DFT results

At the GGA-PBE level, Mn₂SbP₄ (space group Pnma) shows an a-axis length of 15.21 Å, a unit-cell parameter b of 3.455 Å and a c of 7.984 Å.

Experimentally, Si0.5Ge0.5 (diamond-type random alloy, Fd-3m) has a highest zone-centre phonon of 490 cm⁻¹ (film, 300 K, Raman scattering). At the GGA-PBEsol level, ordered Si₀.₅Ge₀.₅ (space group Cm) (P = 1.5 GPa) (remark: without LO-TO splitting) shows an ω_max(Γ) of 486 1/cm.

At the r²SCAN level, SrPbZr₂O₆ (space group P4/mmm) shows a ΔEf of -3.2 eV atom⁻¹.

According to GGA-PBE, ordered Sn₁.₅Ge₀.₅C (space group P3m1) has an atomic volume of 21 Å³ per atom.

Experiment gives PbVO3 (P4mm) a volume of 13.45 Å³/atom (90 K, diffraction). According to GGA-PBEsol, tetragonal PbVO₃ (spins antiparallel between neighbouring (100) planes) has an atomic volume of 13 Å³ per atom.

According to GGA-PBEsol, Ta₃SnSe₆ (space group P6₃/mcm) has a D(E) averaged from about 0.4 eV below to about 0.4 eV above EF of 0.307 states/eV per atom.

According to PET-OMAD-S+D3(BJ) (machine-learned potential), In2TeSe (space group R3m) has an atomic volume of 30 Å³ per atom.

According to GGA-PBEsol, KAl₂Ga (space group F-43m) has an incompressibility of 39 GPa.